{"formula": "Ga7As6Sb", "sg": "I-4m2, #119", "case": "+1.6% biaxial strain in the (001) plane, other dimensions held", "xc": "PET-OMat-S (machine-learned potential)", "energy difference ΔE with respect to the unstrained lattice [meV per atom]": 4.942, "average in-plane stress (σ_xx + σ_yy)/2 (tensile > 0) [GPa]": 1.936}
{"formula": "β-NaS", "lab value": "NaS (R-3m): volume 26.23 Å³/atom (diffraction)", "xc": "CHGNet 0.3.0 (machine-learned potential)", "mean atomic volume [Å3/atom]": 23.1}